* O'3-NaNiO2 in C2/m: HSEsol, Reuss's bound, as under hydrostatic pressure bulk modulus 135 GPa; vs measured: bulk modulus 119.6 GPa (monoclinic Jahn-Teller distorted layered, 290 K, high-pressure neutron powder diffraction)
* PdCrO2 in R-3m: BLYP shear modulus of a randomly oriented polycrystal 63.8 GPa, tensile modulus (isotropic) 168 GPa, aggregate Poisson's ratio 0.318, elastic stiffness coefficient c11 210 GPa, elastic stiffness coefficient c12 87.0 GPa, elastic stiffness coefficient c13 113 GPa
* A-type Pr₂O₃ in No. 164: RPBE lattice constant a 3.932 Å, lattice parameter c 6.241 Å; vs measured: a = 3.851, c = 5.996 Å (hexagonal La2O3 type)
* CsSbS2 in P21/c: r2SCAN0 V/N 34.0 Å³ per atom; vs measured: volume 32.64 Å³/atom (diffraction)
* MoSi2-type OsAl₂: optB88-vdW V/N 14.1 Å³ per atom
* scheelite SrWO4 in I41/a: r2SCAN+rVV10 top Γ-point phonon frequency ν_max with the long-range dipole-dipole (LO-TO) correction 935 cm^-1
* Ni2NbSn in Fm-3m: revPBE+D3 formation enthalpy -0.26 eV atom⁻¹
* Heusler Pd₂ZrIn: revPBE V/N 18.5 Å³ per atom
* perovskite HoCoO₃: r2SCAN+D4 formation enthalpy -2.71 eV atom⁻¹
* 1T-CrTe₂: rVV10 net magnetic moment μ 0.82 μB per atom; vs measured: saturation moment per atom 0.5667 μB
* Sr₂YTaO₆ in No. 14: HSEsol calculated direct gap E_g^dir 5.54 eV; vs measured: band gap 4.7 eV (powder, diffuse reflectance)
* fcc Pt: r2SCAN lattice constant a 3.940 Å; vs measured: a = 3.923 Å (cubic, 300 K)
* Tl₃TaS₄ in No. 217: r2SCAN0 lattice constant a 7.751 Å; vs measured: a = 7.67 Å (diffraction)
* CsCu2I3 in Cmcm: r2SCAN lattice constant a 10.148 Å, cell parameter along the b axis 13.390 Å, lattice parameter c 6.309 Å; vs measured: a = 10.505, b = 13.147, c = 6.072 Å (diffraction, on the paper's own axes)
* CaSnSiO₅ in No. 15: HSE06, corrected for spin-orbit coupling formation enthalpy -2.59 eV atom⁻¹
* Mg3(BO3)2 in Pnnm: PBE+D3 V/N 9.3 Å³ per atom; vs measured: volume 9.29 Å³/atom (diffraction)